First-principles data

Crystal & Space group & System & Theory & Remark & Result & measured \\
\hline
cubic strontium ferrate(IV) & - & uniaxial strain ∥ [001]: +3% & LDA+U & - & density of electronic states g(E) within roughly 0.2 eV on either side of the Fermi level 0.266 states/eV per atom; spin polarization around the Fermi energy 12.94 %; maximum site-projected spin moment 3.816 μ_B; total energy per atom referenced to zero strain 6.334 meV per atom; uniaxial normal stress (compression negative) 6.355 GPa & SrFeO3 (Pm-3m): ordered moment 2.96 μB (for Fe, at 2 K, by neutron diffraction, on a single crystal) \\
tetragonal ordered NbW₀.₅Mo₀.₅ & P4/mmm & - & r2SCAN & - & density of electronic states g(E) within roughly 0.4 eV on either side of the Fermi level 0.684 states/eV per atom; highest zone-center phonon frequency of the computed cell 267.3 cm-1 & - \\
orthorhombic CoPd₃Si₈ & Cmmm & - & HSE06 & - & calculated electronic band gap 0.0 eV & - \\
orthorhombic CsBeBr₃ & Cmc2₁ & - & PBEsol & - & cell volume per atom 33 Å³ per atom & - \\
rhombohedral InB₅P₆ & R3 & - & PBEsol & - & transverse sound velocity vt of the polycrystalline aggregate 5.411 km s⁻¹; Debye temperature derived from elastic moduli 748.2 K & - \\
cubic MgHfF₆ & Fm3̄m & - & r2SCAN & - & crystallographic density Dx 4.184 g/cm^3; mean distance to the closest neighbouring atom 1.980 Å; unit-cell edge length a 7.952 Å; average distance from the Mg site to its 6 nearest neighbors 1.977 Å & a = 7.916 Å (single crystal, 301 K, single-crystal X-ray diffraction) \\
orthorhombic Ga₄NP₂As & Pmm2 & - & PET-OMat-S (machine-learned potential) & without LO-TO splitting & highest Γ-point phonon frequency 445 cm-1 & - \\
AgCu2SbTe4 & I-42m & on the lattice of AgCu2AsTe4 & HSE06 & doubtful & calculated Eg^dir 0.445 eV & - \\
tetragonal Rb₂NaTeH & P4/mmm & - & HSE06 & - & crystallographic density Dx 3.380 g/cm^3; mean distance to the closest neighbouring atom 2.889 Å; unit-cell edge length a 5.582 Å; unit-cell edge length c 5.086 Å; average distance from the Na site to its 2 nearest neighbors 2.543 Å & - \\
monoclinic Ga2S3 & Cc & at 2 GPa & PET-MAD-S 1.6 (machine-learned potential) & - & cell volume per atom 21 Å³ per atom & Ga2S3 (Cc) at ambient pressure: volume 21.34 Å³/atom (294 K, diffraction) \\
monoclinic Sr₂Ag₃Al & Cm & - & PBEsol & - & bulk modulus B 49 GPa & - \\
trigonal ScInW₂O₈ & P3̄m1 & 2 GPa & CAM-B3LYP & - & calculated electronic band gap 7.0 eV & - \\
orthorhombic Na₂SiP₂ & Ibam & - & MACE-MPA-0 (machine-learned potential) & - & cell volume per atom 22 Å³ per atom & - \\
beta-elemental tin & I4₁/amd & uniaxial strain ∥ [100]: -1.2% & PET-OMat-S (machine-learned potential) & without LO-TO splitting & highest Γ-point phonon frequency 114 cm-1 & Sn (β-Sn, I41/amd): highest zone-centre phonon 126.6 cm⁻¹ (Γ5 mode, zero-pressure value of fit to pressure data, Raman spectroscopy) \\
In3AlSe6 & R3 & +1.5% biaxial strain in the (0001) plane, other dimensions held & r2SCAN & - & total energy per atom referenced to zero strain 5.690 meV per atom; average in-plane stress (σxx + σyy)/2 (tensile > 0) 2.389 GPa & - \\
cubic HfAuCu₄ & F4̄3m & +2% (001) biaxial strain & HSE06 & - & cell volume per atom 14 Å³ per atom & - \\
tetragonal hafnium dioxide & - & +3% (110) biaxial strain & GLLB-SC & - & calculated Eg^dir 7.759 eV & unstrained HfO2 (phase not stated): smallest direct gap 5.9 eV \\
rhombohedral YNiMnZn & R3m & - & PBEsol & without LO-TO splitting & highest Γ-point phonon frequency 278 cm-1 & - \\
monoclinic scandium orthoaluminate (ScAlO₃) & P2₁/m & - & TASK & - & average electron effective mass 3.25 m_0 & - \\
tetragonal ScPd₅As & P4/mmm & - & SevenNet-l3i5 (machine-learned potential) & - & bulk modulus B 142 GPa & - \\
monoclinic ordered ZnS₀.₆Te₀.₄ & C2 & uniaxial strain ∥ [010]: -1.5% & HSE06 & - & frequency of the lowest Γ-point optical mode (negative values denote imaginary frequencies) 75.14 cm-1 & - \\
tetragonal Cs₂MgPbSe₄ & I4̄2m & - & LDA+SOC & - & calculated Eg^dir 0.997 eV & - \\
trigonal Zr₂O & P3̄m1 & - & PBEsol & without LO-TO splitting & highest Γ-point phonon frequency 407 cm-1 & - \\
tetragonal CaPbTe₂ & P4/mmm & - & PET-MAD-S 1.6 (machine-learned potential) & - & frequency of the lowest Γ-point optical mode (negative values denote imaginary frequencies) 33.81 cm-1 & - \\